compound	space group	case	observed	method	remark	result
Ti₅Ge₃	P6₃/mcm, no. 193	-	volume 16.06 Å³/atom (diffraction)	DFT-r2SCAN	-	atomic volume 16.0 Å3/atom
Dy₄Se₃(011̄8) slab	R3̄m, no. 166	-	-	r2SCAN+rVV10	-	vacuum work function 2.89 eV
RuPb₁₅Te₂₄	P1, no. 1	-	-	r2SCAN+rVV10	-	compression modulus 29 GPa
Cd₂₄Mg₇BaTe₃₂	Fmm2, no. 42	-	-	HSEsol	-	atomic volume 34.3 Å3/atom
ZrGe2O6	P-31m	-	-	r2SCAN+rVV10	-	atomic volume 10.4 Å3/atom
BaPbO3	Imma	-	-	r2SCAN+rVV10	-	formation energy from the elements -1.98 eV atom⁻¹
Nb8Rh	I4/mmm	pH: 7	-	a Pourbaix diagram (r2SCAN, with tabulated energies of ions and oxides)	-	aqueous decomposition free energy ΔG_pbx at 1.23 V and pH 7 8.23 eV atom⁻¹; proportion of atoms other than O and H forming aqueous or gaseous species at 1.23 V and pH 7 0.00 %; PBR based on oxygen-containing solid products (pH 7, 1.23 V) 2.4
wurtzite CdSe	-	-	band gap 1.75 eV (wurtzite, 298 K), band gap 1.7 eV (bulk), density 5.74 g/cm³ (300 K)	DFT-HSE06	-	computed smallest valence-to-conduction band separation at the same k-point 1.53 eV; computed fundamental gap including spin–orbit effects 1.40 eV; mass density 5.48 g/cm3; energy relative to competing phases -432 meV/atom
YMg2Au3	P-3m1	-	-	DFT-r2SCAN	-	total magnetic moment per atom 0.00 Bohr magnetons per atom
SnGaO₂	R3̄m, no. 166	-	-	DFT-r2SCAN	with most of the surface rearranged	equilibrium crystal shape (ECS) elongation 1; flatness of the crystal's equilibrium form 1.15; fractional area of the dominant set of symmetry-equivalent faces on the Wulff polyhedron 65 %; average surface energy of the equilibrium crystal shape 0.45 J m⁻²; ΔEf (5 nm particle) -1.472 eV atom⁻¹; particle sphericity from the Wulff construction 0.88
ferroelectric NbLiO₃	-	-	formation enthalpy -2.774 eV/atom	DFT-r2SCAN	-	formation energy from the elements -2.80 eV atom⁻¹
Mg₂₇PoSe₂₆(210) slab	Fm3̄m, no. 225	-	-	DFT-r2SCAN	perhaps lowered by a distortion	γ_surf 0.54 J m⁻²
In₈Ag₃Ca₃	Immm, no. 71	-	-	DFT-r2SCAN	-	elastic shear modulus 30 GPa; Young's modulus 77 GPa
TaTiSb	I4/mmm, no. 139	-	-	DFT-r2SCAN	-	atomic volume 19.5 Å3/atom
kalicinite (KHCO₃)	-	-	formation enthalpy -963.2 kJ/mol (298 K)	r2SCAN+rVV10	-	formation energy from the elements -1.66 eV atom⁻¹
Co₉YSi₄	I4/mcm, no. 140	-	saturation moment per atom 0.1143 μB (polycrystal, 2 K, magnetisation)	DFT-r2SCAN	-	total magnetic moment per atom 0.72 Bohr magnetons per atom
PtPbTe(201) slab	P2₁3, no. 198	-	-	DFT-r2SCAN	-	vacuum work function 4.45 eV
IrNdGe	Pnma, no. 62	-	-	DFT-r2SCAN	-	formation energy from the elements -0.91 eV atom⁻¹
In₂Pd	Fm3̄m, no. 225	-	-	DFT-r2SCAN	-	mass density 8.54 g/cm3; energy relative to competing phases 9 meV/atom; atomisation energy per atom 3.45 eV atom⁻¹; total DOS at the Fermi energy 0.37 per eV per atom
Bi₂Se₃O₁₀(301̄) slab	C2/c, no. 15	-	-	r2SCAN+rVV10	-	γ_surf 0.49 J m⁻²
ZrCaGe₂O₇	C2, no. 5	-	-	DFT-HSE06	-	formation energy from the elements -2.56 eV atom⁻¹
Sc₂Na₂B₂TeO₁₀	P2₁/c, no. 14	-	-	DFT-r2SCAN	-	computed energy band gap 4.11 eV
orthorhombic CoTbO₃	-	-	-	r2SCAN+rVV10	-	formation energy from the elements -2.70 eV atom⁻¹
CrNi14Ge	P4/mmm	-	-	DFT-r2SCAN	-	largest local moment 2.68 Bohr magnetons; magnetization 0.34 T; absolute value of the spin polarization at EF 72 %; energy gain of the FM state over the most stable alternative spin configuration -8 meV per magnetic atom